silver tin selenide (Ag<sub>2</sub>Sn<sub>3</sub>Se<sub>8</sub>) (C2/m), Al<sub>Sn</sub> center (site 2 of 2), 1 in every 6 substituted
functional: r2SCAN
lattice constant a: 12.97 Å
lattice constant b: 7.563 Å
lattice constant c: 6.915 Å
mean distance from the doped site to its 6 nearest neighbours: 2.578 Å
change in volume per atom: -1.894 %

Hf2ZrNi (P4/mmm), (110) surface, 11.2 Å film
functional: LDA
work function: 4.0 eV

Nb<sub>2</sub>V<sub>4</sub>MoMn intermetallic (Cmmm)
functional: SevenNet-0 (machine-learned potential)
volume: 15 Å³/atom

In5Te2Se2S (R3m)
functional: PBEsol
lattice constant a: 4.162 Å
lattice constant c: 51.69 Å
density: 6.548 g/cm³
mean distance to the nearest neighbour: 2.905 Å
shortest distance between two atoms: 2.786 Å

lutetium zinc oxide (Lu<sub>2</sub>ZnO<sub>4</sub>) (C2/m)
functional: HSE06
calculated widest gap near the Fermi level: 4.420 eV
calculated gap between filled and empty levels: 4.420 eV

Sc4Hf3TaN8 (R-3m), Zr substituting for Hf, 1 in 6
functional: HSE06
density of states within about 0.4 eV of the Fermi level: 0.208 states/eV per atom

potassium tin fluoride (KSnF<sub>3</sub>) (R-3)
functional: PBEsol
volume: 19 Å³/atom
experiment: KSnF3 (P-1): volume = 19.00 Å³/atom (293 K, diffraction)

Ti6Sn2O (Fm-3m), neutral Sn vacancy, 36-atom cell, from the pure elements
functional: SevenNet-l3i5 (machine-learned potential)
formation energy: 3.0 eV

(10-10) Ta<sub>2</sub>AlC MAX phase surface, film 13.3 angstroms in thickness
functional: r2SCAN
surface energy: 3.2 J/m2

HfZrTiPdNi<sub>3</sub>As<sub>4</sub> (P1), P<sub>As</sub> center (5-fold site), 1 in every 12 substituted
functional: MACE-MPA-0 (machine-learned potential)
substitution energy: -0.4 eV

UOs<sub>2</sub> intermetallic (P6<sub>3</sub>/mmc), La<sub>U</sub> center, 25% La doping
functional: PBEsol+SOC
density of states within about 0.4 eV of the Fermi level: 1.574 states/eV per atom
net spin moment of the cell: 0.433 μB
largest spin moment on one atom: 0.328 μB
largest orbital moment on one atom, in size: 0.298 μB

Pb<sub>3</sub>Cd<sub>4</sub>S<sub>5</sub>Se<sub>2</sub> (P1), Sn<sub>Pb</sub> center (site 3 of 3), 1 in every 6 substituted
functional: PBEsol
substitution energy: 0.2 eV

Pd<sub>3</sub>InSn<sub>2</sub> intermetallic (C2/m), Cd<sub>In</sub> center, 1 in every 6 substituted
functional: r2SCAN
lattice constant a: 7.107 Å
lattice constant b: 12.21 Å
lattice constant c: 5.572 Å
mean distance from the doped site to its 6 nearest neighbours: 2.789 Å
change in volume per atom: -0.035 %

LaYO<sub>2</sub>Te (I4mm)
functional: SevenNet-l3i5 (machine-learned potential)
elastic constant C44: 11.38 GPa
Poisson's ratio (Hill average): 0.328
longitudinal speed of sound in a polycrystal: 3.999 km/s
transverse speed of sound in a polycrystal: 2.024 km/s
elastic Debye temperature: 244.4 K

barium hafnium oxide (BaHf<sub>2</sub>O<sub>5</sub>) (C2/m), S<sub>O</sub> center (site 5 of 8), 1 in every 30 substituted
functional: DD-RSH-CAM
calculated widest gap near the Fermi level: 5.312 eV
calculated gap between filled and empty levels: 5.312 eV

MgNiP<sub>2</sub>O<sub>7</sub> (C2), neutral V<sub>O</sub> center (site 3 of 4), simulation box of 33 atoms
functional: LDA+U
remark: doubtful
calculated widest gap near the Fermi level: 1.884 eV

RhCo<sub>2</sub>Al<sub>4</sub> intermetallic (R-3m), neutral V<sub>Co</sub> center, 28-atom simulation cell, with respect to the elemental phases
functional: HSE06
remark: doubtful: it includes the strain energy of another functional's geometry
formation energy: -0.2 eV

CrAsTe (P2<sub>1</sub>3)
functional: PBEsol+DMFT
largest lasting moment of a d shell in the paramagnet: 3.263 μB
largest instantaneous moment of a d shell: 3.485 μB

WPd<sub>3</sub> intermetallic (Pmmn), (100) face, film 4.5 angstroms in thickness
functional: PBEsol
surface energy: 2.0 J/m2

CaMg<sub>4</sub>Au<sub>2</sub> intermetallic (P4<sub>2</sub>/mnm), (001) face, film 11.1 angstroms in thickness
functional: r2SCAN
surface energy: 0.9 J/m2

W<sub>5</sub>Cr intermetallic (C2/m), (110) face, film 8.9 angstroms in thickness
functional: MS-B86bl
density of states within about 0.2 eV of the Fermi level: 0.754 states/eV per atom

La2RhSn4 (Amm2), (110) surface, 6.5 Å film
functional: HSE12s
remark: doubtful: it includes the strain energy of another functional's geometry
surface energy: 0.8 J/m2

RhPt<sub>5</sub> intermetallic (P4/mmm), Cu<sub>Pt</sub> center (site 3 of 3), 1 in every 45 substituted
functional: r2SCAN+SOC
density of states within about 0.4 eV of the Fermi level: 1.365 states/eV per atom

(11-20) Sc<sub>2</sub>SbTe surface (R3m), film 8.1 angstroms in thickness
functional: HSE06
density of states within about 0.2 eV of the Fermi level: 0.337 states/eV per atom

Y<sub>6</sub>Rh<sub>5</sub>Pd intermetallic (Cmmm)
functional: r2SCAN+D3(BJ)
volume: 20 Å³/atom

NbCoCuIn intermetallic (F-43m), (110) face, film 6.5 angstroms in thickness
functional: PBEsol
surface energy: 1.9 J/m2

francium copper sulfide (FrCu<sub>3</sub>S<sub>2</sub>) (P-3m1), Mg<sub>Cu</sub> center, 1 in every 18 substituted
functional: PBEsol
remark: doubtful: the moment doesn't fit the electron count, so bands are partly filled on this k-mesh
net spin moment of the cell: 0.778 μB
largest spin moment on one atom: 0.049 μB

WCo5Al4 (P4/mmm), (101) surface, 10.9 Å film
functional: r2SCAN
density of states within about 0.2 eV of the Fermi level: 0.652 states/eV per atom

MgScRhPd, (110) film, about 11 Å thick, with Cd for the outermost Mg
functional: HSE06
density of states within about 0.2 eV of the Fermi level: 0.289 states/eV per atom

AgSbSe<sub>3</sub> (C2/m)
functional: r2SCAN
mean distance from Se to its 3 nearest neighbours: 2.689 Å

indium aluminum arsenide (InAl<sub>2</sub>As<sub>3</sub>) (Cc), (010) face, film 6.2 angstroms in thickness
functional: HSE03
remark: doubtful: it includes the strain energy of another functional's geometry
surface energy: 0.7 J/m2

gold gallium telluride (AuGaTe<sub>2</sub>) (Ibam), 2D sheet, number of layers: 1
functional: PET-OMAD-S+D3(BJ) (machine-learned potential)
formation energy: 0.2 eV/atom